According to r2SCAN, Mg<sub>2</sub>La<sub>3</sub>Zn (#65) has a theoretical bandgap of 0.0 eV.

At the vdW-DF3-opt2 level, Mg<sub>3</sub>Hg<sub>3</sub>S<sub>4</sub>Se<sub>2</sub> (#156) shows a volume per atom of 25 Å3/atom.

According to r2SCAN, Ba4SbBr5 (Immm) has a theoretical bandgap of 1.6 eV.

At the MS2 level, LiZrRhPb (F-43m) shows an electron effective mass of 2.42 m_0.

According to r2SCAN, Mg<sub>2</sub>SrS<sub>3</sub> (#164) has a hole effective mass (harmonic mean over directions) of 0.517 m_0.

According to r2SCAN, Ca<sub>2</sub>LaN<sub>2</sub> (#12) has a mean density of states in a window of roughly ±0.4 eV centred on E<sub>F</sub> of 0.172 states/eV per atom.

At the PBEsol level, TiPtAu (#129) shows a volume per atom of 16 Å3/atom.

According to r2SCAN+D3(BJ), ordered Zn<sub>0.75</sub>Cd<sub>0.25</sub>At<sub>2</sub> (#164) has a theoretical bandgap of 1.7 eV.

According to HSE06, L10 MgIn has a mean density of states in a window of roughly ±0.2 eV centred on E<sub>F</sub> of 0.355 states/eV per atom and an average Fermi velocity of 14.02 10⁵ m/s.

According to B3PW91, Ra<sub>2</sub>AuInO<sub>4</sub> (#123) ((110) plane strained biaxially by -0.75%) (remark: doubtful: the step to a band edge, which was taken from another method's bands, may not hold here) has a theoretical bandgap of 3.1 eV.

According to PBEsol, monoclinic indium niobate has a volume per atom of 12 Å3/atom. In experiments on it, the volume is 11.96 Å³/atom (diffraction).

At the HSE06 level, HgHf<sub>2</sub>Ti (#123) (remark: doubtful) shows a mean density of states in a window of roughly ±0.2 eV centred on E<sub>F</sub> of 0.661 states/eV per atom.